First-principles data

Crystal	Space group	Case	Method	Remark	Result	measured
monoclinic MnLi₂O₃	-	-	DFT (PBEsol)	-	largest on-site spin moment 2.788 μB	ordered moment = 2.345 μB (for Mn, 6 K, neutron powder diffraction)
MnZnS2	Cm	+1% biaxial strain in the (001) plane	DFT (PBEsol)	-	largest on-site spin moment 4.593 μB	-
V₂Zn₄O₉	P-3c1	-	PBE+U	-	largest on-site spin moment 0.000 μB	-
TaCoSr₃O₇	Aea2	-	r2SCAN meta-GGA	-	largest on-site spin moment 2.880 μB	-
Fe₇BiO₁₂	Cm	-	r2SCAN meta-GGA	-	largest on-site spin moment 4.060 μB	-
Ni₄Fe₅Mo₃Lu	Cm	-	DFT (PBE)	-	largest on-site spin moment 2.240 μB	-
cubic spinel Rh₂CuO₄	-	-0.75% uniaxial strain along [110]	AM05	-	largest on-site spin moment 0.136 μB	Rh2CuO4 (I41/amd): ordered moment = 0.56 μB (for Cu, reduced by quantum fluctuations, at 4 K, by neutron diffraction, on a powder)
Cd2MnFeF10	P21/c	-	r2SCAN meta-GGA	-	largest on-site spin moment 4.280 μB	-
VAg₃O₃	I-43m	-	PBE+U	-	largest on-site spin moment 0.000 μB	-
KFeF3	Pm-3m	-	DFT (PBE)	not the ground state	largest on-site spin moment 3.373 μB	ordered moment = 4.42 μB (for Fe)
BaCuF4	Cmc21	-1.5% biaxial strain in the (001) plane	DFT (PBE)	-	largest on-site spin moment 0.725 μB; strain energy 1.955 meV atom⁻¹; avg. in-plane stress (+ = tension) -1.156 GPa	-
Ga₄Eu	I4/mmm	+3% biaxial strain in the (001) plane	LDA (VWN)	-	largest on-site spin moment 6.744 μB	-
MnGeO3	R3c	at 7.5 GPa	r2SCAN meta-GGA	not the ground state	largest on-site spin moment 4.523 μB	MnGeO3 (orthorhombic, Pbca) at ambient pressure: ordered moment = 4.27 μB (for Mn, 1.1 K, Mn II site)
MnVPb₃O₈	R3m	-	PBEsol+U	-	largest on-site spin moment 1.637 μB	-
Hf2Ti2VN5	Imm2	-	DFT-LDA	doubtful	largest on-site spin moment 0.000 μB	-
CoAl₂O₄ (cobalt aluminate)	Fd-3m	+2.4% biaxial strain in the (001) plane	DFT (PBEsol)	-	largest on-site spin moment 2.327 μB; strain energy 8.691 meV atom⁻¹; avg. in-plane stress (+ = tension) 6.075 GPa	unstrained CoAl2O4 (spinel, Fd-3m): ordered moment = 1.9 μB (for Co, 3 K, neutron powder diffraction)
Ni3TeO6	R3	+1% biaxial strain in the (0001) plane	DFT (PBEsol)	-	largest on-site spin moment 1.467 μB; strain energy 1.749 meV atom⁻¹; avg. in-plane stress (+ = tension) 2.936 GPa	unstrained Ni3TeO6 (R3): ordered moment = 2.03 μB (for Ni, neutron powder diffraction)
InVAs2I2	Cm	-	vdW-DF-cx	-	largest on-site spin moment 0.922 μB	-
SbFeNi2O6	R3	+1% biaxial strain in the (0001) plane	DFT (PBE)	-	largest on-site spin moment 1.517 μB; avg. in-plane stress (+ = tension) 3.099 GPa	-
FeF2	P42/mnm	-	PBE+U	-	largest on-site spin moment 3.789 μB	ordered moment = 4.05 μB (for Fe, at a low temperature)
MnS (manganese sulfide)	R-3m	-	r2SCAN meta-GGA	-	largest on-site spin moment 4.344 μB	MnS (α, Fm-3m): ordered moment = 5 μB (for Mn, low temperature, neutron diffraction)
FeTl₂NaF₆	Fm-3m	-	PBE+U	-	largest on-site spin moment 4.420 μB	-
KCoO2	Cmme	+3% biaxial strain in the (001) plane, other dimensions held	DFT-LDA	-	largest on-site spin moment 2.245 μB; strain energy 17.73 meV atom⁻¹; avg. in-plane stress (+ = tension) 6.720 GPa	-
rutile manganese dioxide	-	-1% biaxial strain in the (001) plane	r2SCAN meta-GGA	-	largest on-site spin moment 2.368 μB	unstrained MnO2 (rutile, P42/mnm): ordered moment = 2.34 μB (for Mn, neutron scattering)